Within revPBE, InBPAs (R3m) (remark: without LO-TO splitting) is found to have a top optical phonon of 690 cm⁻¹.
Within PBEsol, Mg2SnGeO6 (R3) (at 4 GPa) (remark: without LO-TO splitting) is found to have a top optical phonon of 669 cm⁻¹.
Within revPBE, CuAu-ordered CuInTe2 (P-4m2) (remark: without LO-TO splitting) is found to have a top optical phonon of 164 cm⁻¹.
Al4GaPAs4 (R3m) ((0001) plane strained biaxially by -2%) was studied in r2SCAN (remark: without LO-TO splitting), where its top optical phonon equals 451 cm⁻¹.
L12 Cu3Pt was studied in EAM (force field) (remark: without LO-TO splitting), where its top optical phonon equals 272 cm⁻¹.
Experimentally, CdK4P2 (R-3m) has a highest zone-centre phonon of 355 cm⁻¹ (powder, far-infrared absorption). Within SevenNet-l3i5 (machine-learned potential), CdK4P2 (R-3m) (remark: without LO-TO splitting) is found to have a top optical phonon of 303 cm⁻¹.
Within SevenNet-0 (machine-learned potential), Pb3S2Se (P-3m1) (-0.75% strain applied along the [0001] axis) (remark: without LO-TO splitting) is found to have a top optical phonon of 221 cm⁻¹.
Within r2SCAN+D3(BJ), CdI2-type anhydrous magnesium chloride ((0001) plane strained biaxially by +1.5%) (remark: without LO-TO splitting) is found to have a top optical phonon of 338 cm⁻¹.
GaBP2 (P3m1) ((0001) plane strained biaxially by +1%) was studied in SevenNet-0 (machine-learned potential) (remark: without LO-TO splitting), where its top optical phonon equals 599 cm⁻¹.
In the lab, Te (P3121) shows a highest zone-centre phonon of 140 cm⁻¹ (trigonal, 300 K, Raman scattering). Within PBE+D3(BJ), trigonal Te (P3121) (remark: without LO-TO splitting) is found to have a top optical phonon of 125 cm⁻¹.
A sheet of PtS2 (on the lattice of PtSe2) was studied in MACE-MPA-0 (machine-learned potential) (remark: without LO-TO splitting), where its top optical phonon equals 309 cm⁻¹.
WMoN2 (Pmm2) (+1% biaxial strain in the (001) plane) was studied in PBE (remark: without LO-TO splitting), where its top optical phonon equals 564 cm⁻¹.
As measured, unstrained Al2O3 (corundum, R-3c) has a highest zone-centre phonon of 751 cm⁻¹ (ceramic, Raman backscattering). Within rigid-ion Morse (force field), Al2O3 (aluminum(III) oxide) (R3m) ([0001] axis strained by +2.4%, remaining dimensions unchanged) (remark: without LO-TO splitting) is found to have a top optical phonon of 868 cm⁻¹.
Within PET-MAD-S 1.6 (machine-learned potential), a two-dimensional (2D) nanosheet of GaSbSe2Te (in-plane εxx = εyy = +4.5%) (remark: without LO-TO splitting) is found to have a top optical phonon of 195 cm⁻¹.
Experimentally, Rb2TeCl6 (Fm-3m) has a highest zone-centre phonon of 300 cm⁻¹ (powder, Raman). Within LDA, K2PtCl6-type rubidium hexachlorotellurate(IV) (remark: without LO-TO splitting) is found to have a top optical phonon of 295 cm⁻¹.
Within LDA, GeSiC2 (P3m1) ((11-20) plane strained biaxially by +3.6%) (remark: without LO-TO splitting) is found to have a top optical phonon of 731 cm⁻¹.
Ga4AlNAs4 (R3m) was studied in GFN1-xTB (tight binding) (remark: without LO-TO splitting), where its top optical phonon equals 434 cm⁻¹.
Within PET-OMat-S (machine-learned potential), AlGaCo2 (P4/mmm) ([110] axis strained by +3%, remaining dimensions unchanged) (remark: without LO-TO splitting) is found to have a top optical phonon of 333 cm⁻¹.
Experiment gives GaSe (P-6m2) a highest zone-centre phonon of 308 cm⁻¹ (ε, 298 K, A1' mode, Raman). Within CHGNet 0.3.0+D3(BJ) (machine-learned potential), ε-gallium monoselenide (remark: without LO-TO splitting) is found to have a top optical phonon of 202 cm⁻¹.
Ni2RuSi6 (I4/mmm) was studied in PET-OMat-S (machine-learned potential) (remark: without LO-TO splitting), where its top optical phonon equals 365 cm⁻¹.
Mg7Li (P-6m2) ((0001) plane strained biaxially by -0.5%) was studied in CHGNet 0.3.0 (machine-learned potential) (remark: without LO-TO splitting), where its top optical phonon equals 205 cm⁻¹.
Experimentally, ZnTe (F-43m) has a highest zone-centre phonon of 177 cm⁻¹ (zinc blende, single crystal, 300 K, off-resonance Raman). Within PBE, ZnTe (F-43m) (remark: without LO-TO splitting) is found to have a top optical phonon of 170 cm⁻¹.
ZnMgPI (P3m1) ((0001) plane strained biaxially by +1.6%) was studied in r2SCAN (remark: without LO-TO splitting), where its top optical phonon equals 370 cm⁻¹.
Ga3InAs4 (Amm2) ((001) plane strained biaxially by +4.5%) was studied in SevenNet-0 (machine-learned potential) (remark: without LO-TO splitting), where its top optical phonon equals 210 cm⁻¹.
AlSc4Y3N8 (Pmmm) was studied in r2SCAN+D3(BJ) (remark: without LO-TO splitting), where its top optical phonon equals 705 cm⁻¹.
Within PBEsol, FeRuS4 (P2/m) ((010) plane strained biaxially by +1%) (remark: without LO-TO splitting) is found to have a top optical phonon of 467 cm⁻¹.
NiAs-type manganese monoselenide ((0001) plane strained biaxially by +2%) was studied in r2SCAN (remark: without LO-TO splitting), where its top optical phonon equals 214 cm⁻¹.
Within PET-OMAD-S (machine-learned potential), α′-Ag3In (Pm-3m) (+1.6% biaxial strain in the (111) plane) (remark: without LO-TO splitting) is found to have a top optical phonon of 154 cm⁻¹.
Within Stillinger-Weber (force field), ZnHgS2 (P3m1) ((10-10) plane strained biaxially by -0.5%) (remark: without LO-TO splitting) is found to have a top optical phonon of 453 cm⁻¹.
Within PET-MAD-S 1.6 (machine-learned potential), Zr8Si7Ge (C2/m) (remark: without LO-TO splitting) is found to have a top optical phonon of 371 cm⁻¹.
In experiments on Si0.75Ge0.25 (diamond-type random alloy, Fd-3m), the highest zone-centre phonon is 502 cm⁻¹ (film, 300 K, Raman scattering). Within PBEsol, GeSi3 (P3m1) (external pressure of 0.5 GPa) (remark: without LO-TO splitting) is found to have a top optical phonon of 493 cm⁻¹.
AlInS3 (Cm) was studied in SevenNet-l3i5+D3(BJ) (machine-learned potential) (remark: without LO-TO splitting), where its top optical phonon equals 432 cm⁻¹.